DFT results

[PBE] YAlGa2N4 in Pm: static dielectric constant κ = 11.9
[PBE] rock-salt MgSe in Fm-3m: polycrystalline shear modulus in the Voigt-Reuss-Hill approximation = 41.74 GPa, Young's modulus (Voigt–Reuss–Hill average) = 102.0 GPa, energy difference ΔE with respect to the wurtzite phase = 19.69 meV per atom, Poisson's ratio (Voigt–Reuss–Hill average) = 0.222, polycrystalline longitudinal elastic wave velocity vl = 5.330 km s⁻¹
[MACE-MPA-0 (machine-learned potential)] YMg2 in P63/mmc: ΔEf = -0.09 eV/atom [experimental value: formation enthalpy -36.01 kJ/mol (calorimetry)]
[PBE] ordered W0.875Mo0.125 in P-4m2, uniaxially strained by +1.6% along [001]: near-Fermi-level density of states (DOS, window half-width ≈ 0.2 eV) = 0.328 states/eV per atom, ΔE vs. the undeformed cell = 6.510 meV per atom, stress along the uniaxial loading direction (positive for tension) = 8.005 GPa
[HSE06@PBE] LaYS3 in P3m1: computed Eg = 3.15 eV [experimental value: LaYS3 (P21/m): band gap 2.0 eV (at an unstated temperature)]
[optB88-vdW] ordered W0.5Mo0.5Te2 in P-6m2: lowest optical-branch frequency at the BZ center (negative for an imaginary mode) = 20.05 cm⁻¹
[r2SCAN] MnSiO3 in R-3 (remark: doubtful): effective mass of electrons = 5.27 m₀
[PBE+U] LiCoPbO4 in Imma: ΔEf = -1.53 eV/atom